1. CsRbTe3 [#36]: r2SCAN+rVV10 atomic volume 42.7 Å3/atom
2. CoCu10Si [I4/mmm]: r2SCAN atomic volume 11.5 Å3/atom
3. Ba3AlN3 [#14]: r2SCANh atomic volume 19.6 Å3/atom
4. CsLi2Ti30Mo6N39 [#147]: r2SCAN atomic volume 10.2 Å3/atom
5. Hg2BeF4 [#13]: r2SCAN atomic volume 16.1 Å3/atom
6. CsLaRh4As4 [#123]: r2SCAN atomic volume 21.7 Å3/atom
7. BaAlGeN3 [#4]: HSE06 atomic volume 13.6 Å3/atom
8. Cr2GeO6 [Pnma]: r2SCAN atomic volume 10.5 Å3/atom
9. WSeS [#58]: r2SCAN+rVV10 atomic volume 19.4 Å3/atom
10. Be4TaN4 [#194]: r2SCAN atomic volume 7.9 Å3/atom
11. Pb2Sc4Ta3N6 [R3m]: r2SCAN atomic volume 13.9 Å3/atom
12. johannsenite (CaMnSi2O6): r2SCAN+U atomic volume 11.6 Å3/atom; vs expt.: volume 11.48 Å³/atom (diffraction)
13. K16PdTi15S40 [#1]: r2SCANh atomic volume 25.5 Å3/atom
14. Sb(N3)3 [#2]: r2SCAN+rVV10 atomic volume 14.1 Å3/atom
15. Cs2PdI4 [P4/mmm]: r2SCAN+rVV10 atomic volume 49.0 Å3/atom
16. Sc3In(SH)4S4 [#156]: r2SCAN atomic volume 19.3 Å3/atom
17. Li7RuBi [P3m1]: PBEsol atomic volume 15.9 Å3/atom
18. La15TcO16Se4S8 [#25]: r2SCAN atomic volume 20.4 Å3/atom
19. CsBa2Ir2Si7 [#63]: PBEsol atomic volume 21.6 Å3/atom
20. Sr10Mg9Si10 [#81]: r2SCAN atomic volume 26.6 Å3/atom
21. Li2ZrN2 [P-3m1]: r2SCAN+D4 atomic volume 10.0 Å3/atom
22. AgF3 [#14]: r2SCAN atomic volume 14.3 Å3/atom
23. GeSi2N4 [#6]: r2SCAN atomic volume 11.0 Å3/atom
24. KNbN2 [#19]: r2SCAN atomic volume 18.5 Å3/atom
25. La5Sb2Te2 [I4/mmm]: r2SCAN+rVV10 atomic volume 33.7 Å3/atom
26. Pb6Y2HfSn2Te13 [#2]: r2SCAN+rVV10 atomic volume 34.4 Å3/atom
27. BiGeTe3 [#36]: optB86b-vdW atomic volume 34.0 Å3/atom
28. AlN [Pbca]: r2SCAN atomic volume 10.8 Å3/atom; vs expt.: AlN (P63mc): volume 10.43 Å³/atom (diffraction)
29. KTi4O3N2 [#187]: r2SCAN+rVV10 atomic volume 10.5 Å3/atom
30. CsBaPd6Si2 [#191]: r2SCAN atomic volume 24.6 Å3/atom
31. ThUO4 [#123]: r2SCAN atomic volume 14.2 Å3/atom
32. Ti3Au3C2 [#194]: r2SCAN atomic volume 14.0 Å3/atom